crystal	space group	system	theory	remark	result	experiment
Bi3InS6	#8	I on the S site (site 3 of 6), 1/18 substitution	HSE06+D3(BJ)	-	theoretical largest eigenvalue gap in the neighborhood of the Fermi level 1.494 eV; theoretical E_LUMO − E_HOMO 0.000 eV	-
CdO6Zn5	#21	neutral O vacancy (next to 1 Cd and 3 Zn), cell size N_atoms = 24	PBEsol	-	theoretical largest eigenvalue gap in the neighborhood of the Fermi level 1.231 eV; theoretical E_LUMO − E_HOMO 1.231 eV	-
Pb3S4Sn	#11	Li on the Pb site (site 2 of 3), 1/12 substitution	HSE06	-	theoretical largest eigenvalue gap in the neighborhood of the Fermi level 0.430 eV; theoretical E_LUMO − E_HOMO 0.000 eV	-
Pb3O4	P42/mbc	Bi substituting for Pb (6-fold site), 1 in 12	Hartree-Fock	doubtful: a hybrid seldom loses a moment, so this one has probably kept a false state from its start	theoretical largest eigenvalue gap in the neighborhood of the Fermi level 3.373 eV; theoretical E_LUMO − E_HOMO 0.000 eV	undoped Pb3O4 (red lead, P42/mbc): band gap 2.25 eV
monoclinic indium vanadate	#12	Nb on the In site (site 1 of 2), 25% Nb doping	TASK	doubtful	theoretical largest eigenvalue gap in the neighborhood of the Fermi level 2.740 eV	-
AlGaS4Zn	#82	-	HSE06	-	theoretical largest eigenvalue gap in the neighborhood of the Fermi level 4.032 eV; theoretical E_LUMO − E_HOMO 4.032 eV	-
Ba4O6Pt	#167	-	r2SCAN+rVV10	-	theoretical largest eigenvalue gap in the neighborhood of the Fermi level 2.193 eV; theoretical E_LUMO − E_HOMO 2.193 eV	-
delafossite silver aluminum oxide	#166	-	MS0	-	theoretical largest eigenvalue gap in the neighborhood of the Fermi level 1.616 eV; theoretical E_LUMO − E_HOMO 1.616 eV	band gap 3.2 eV (3-layer polytype, powder, diffuse reflectance)
Ga2Al4As5Sb	R3	-	r2SCAN0	-	theoretical largest eigenvalue gap in the neighborhood of the Fermi level 2.373 eV; theoretical E_LUMO − E_HOMO 2.373 eV	-
dolerophanite (Cu2O5S)	-	P on the O site (site 3 of 4), 1/20 substitution	HSE06	-	theoretical largest eigenvalue gap in the neighborhood of the Fermi level 1.964 eV; theoretical E_LUMO − E_HOMO 1.964 eV; total spin magnetic moment of the cell 5 μ_B; highest spin magnetic moment among all atomic sites 0.774 μ_B	-
Pb5Sn3Te8	Cmmm	-	PBE0	-	theoretical largest eigenvalue gap in the neighborhood of the Fermi level 0.953 eV; theoretical E_LUMO − E_HOMO 0.953 eV	-
O4VZn2	#74	Cu on the Zn site (6-fold site), 1/8 substitution	HSE06	doubtful	theoretical largest eigenvalue gap in the neighborhood of the Fermi level 2.505 eV; theoretical E_LUMO − E_HOMO 2.505 eV; total spin magnetic moment of the cell 3 μ_B; highest spin magnetic moment among all atomic sites 0.993 μ_B	-